First-principles data

1. Ga3AlN3Sb (space group Pmm2): LDA density of states within about 0.2 eV of the Fermi level 0.166 states/eV per atom
2. Au (gold): PBE+D3(BJ)+SOC density of states within about 0.2 eV of the Fermi level 0.298 states/eV per atom, mean Fermi velocity 12.86 10⁵ m/s
3. HfNb4N5 (space group I4/mmm, no. 139): LDA density of states within about 0.2 eV of the Fermi level 0.378 states/eV per atom
4. HgTe (space group Pm-3m): GGA-PBE density of states within about 0.2 eV of the Fermi level 0.793 states/eV per atom, mean Fermi velocity 7.438 10⁵ m/s
5. YCrGe2 (space group Cmcm, no. 63): GGA-PBE density of states within about 0.2 eV of the Fermi level 0.626 states/eV per atom, spin polarisation near the Fermi level -5.05 %, largest spin moment on one atom 2.607 μB
6. Pt3Ni3GeSi2 (space group I-4m2, no. 119): GGA-PBEsol density of states within about 0.2 eV of the Fermi level 0.317 states/eV per atom
7. BaCuRuAs2 (space group I-4m2, no. 119), +2% [001] uniaxial strain: r²SCAN density of states within about 0.2 eV of the Fermi level 0.692 states/eV per atom, energy relative to the unstrained cell 1.451 meV/atom, uniaxial stress, positive in tension 1.062 GPa
8. Ag4CuNiSn2 (space group Pm, no. 6), +0.8% equibiaxial strain in (100): GGA-PBE density of states within about 0.2 eV of the Fermi level 0.357 states/eV per atom, energy relative to the unstrained cell 0.584 meV/atom, mean in-plane stress, positive in tension 0.685 GPa
9. MoPbS4 (space group Cmmm, no. 65): SCAN density of states within about 0.2 eV of the Fermi level 0.426 states/eV per atom
10. InBSb2 (space group P3m1, no. 156): GGA-PBEsol density of states within about 0.2 eV of the Fermi level 0.260 states/eV per atom, mean Fermi velocity 4.855 10⁵ m/s
11. LiHgB2 (space group P-6m2, no. 187), P = 6 GPa: revTPSS density of states within about 0.2 eV of the Fermi level 0.294 states/eV per atom, mean Fermi velocity 6.398 10⁵ m/s
12. CuInO2 (copper indium oxide) (space group I4mm, no. 107), P = 8 GPa: LDA density of states within about 0.2 eV of the Fermi level 0.223 states/eV per atom, mean Fermi velocity 5.336 10⁵ m/s
13. awaruite (Ni3Fe): revTPSS density of states within about 0.2 eV of the Fermi level 0.693 states/eV per atom, mean Fermi velocity 3.218 10⁵ m/s, spin polarisation near the Fermi level -57.35 %, largest spin moment on one atom 2.899 μB [experiment: ordered moment = 2.75 μB (for Fe, neutron diffraction)]
14. ZrBr (zirconium monobromide) (space group R-3m, no. 166), +2.4% equibiaxial strain in (0001): vdW-DF-cx (remark: doubtful) density of states within about 0.2 eV of the Fermi level 0.166 states/eV per atom
15. Pd3AuSn2 (space group P-3m1), +2% uniaxial strain along [1-100]: GGA-PBE density of states within about 0.2 eV of the Fermi level 0.356 states/eV per atom
16. Ag4Rh2HgSi (space group R3m, no. 160): r²SCAN density of states within about 0.2 eV of the Fermi level 0.471 states/eV per atom